Cr1 Ga1 O6 Pd1 (space group P4$_{2}$nm) was studied in HSE06, where its calculated direct band gap equals 0.95 eV. Within HSE06, Cl3 Cs1 Eu1 (space group Pm-3m) is found to have a calculated direct band gap of 2.93 eV. In the lab, Cl3 Cs1 Eu1 (P4/mbm) shows an optical gap of 2.91 eV (powder, diffuse reflectance). Within HSE06, Cl2 F1 In1 Mn1 (space group P4/mmm) is found to have a calculated direct band gap of 2.49 eV. Ce4 O10 W1 (space group I4/m) was studied in r2SCAN+U, where its calculated direct band gap equals 1.26 eV and its calculated fundamental gap including spin–orbit effects equals 1.14 eV. Ga2SbS4 (space group P4/nnc) was studied in r2SCAN, where its calculated direct band gap equals 2.67 eV and its calculated fundamental gap including spin–orbit effects equals 2.38 eV. Ac2(CN2)Se2 (space group C2/m) was studied in r2SCAN, where its calculated direct band gap equals 3.37 eV and its calculated fundamental gap including spin–orbit effects equals 3.16 eV. Within HSE06, Cd[B(OH)$_{4}$]$_{2}$·2H$_{2}$O (space group P2/c) is found to have a calculated direct band gap of 6.50 eV and a calculated fundamental gap including spin–orbit effects of 6.50 eV. Gd2 O7 Si2 (space group C2/m) was studied in HSE06, where its calculated direct band gap equals 6.39 eV. Within HSE06, Ce1 O5 Pu1 (space group C2/c) is found to have a calculated direct band gap of 2.36 eV. Within HSE06, Br6 Ca1 Cs2 Pu1 (space group Fm-3m) is found to have a calculated direct band gap of 1.46 eV. Within r2SCAN, O11 Te4 Tm2 (space group C2/c) (remark: 4f levels left out) is found to have a calculated direct band gap of 3.90 eV, a calculated fundamental gap including spin–orbit effects of 3.77 eV and a calculated direct band gap with SOC of 3.87 eV. Ag2TeO3 (space group P21/c) was studied in HSE06, where its calculated direct band gap equals 3.29 eV, its calculated fundamental gap including spin–orbit effects equals 3.09 eV and its calculated direct band gap with SOC equals 3.25 eV. As1 K1 O5 V1 (space group Pna2$_{1}$) was studied in HSE06, where its calculated direct band gap equals 2.93 eV. Ga1 Li3 P2 (space group Ibam) was studied in HSE06, where its calculated direct band gap equals 1.40 eV and its calculated fundamental gap including spin–orbit effects equals 1.04 eV. Experimentally, Ga1 Li3 P2 (Cmce) has a band gap of 2.18 eV (powder, UV-Vis reflectance). Hf1 Na2 S4 Sn1 (space group P2/m) was studied in HSE06, where its calculated direct band gap equals 0.69 eV, its calculated fundamental gap including spin–orbit effects equals 0.47 eV and its calculated direct band gap with SOC equals 0.69 eV. FrK4F5 (space group C2/m) was studied in HSE06, where its calculated direct band gap equals 7.46 eV, its calculated fundamental gap including spin–orbit effects equals 7.14 eV and its calculated direct band gap with SOC equals 7.24 eV.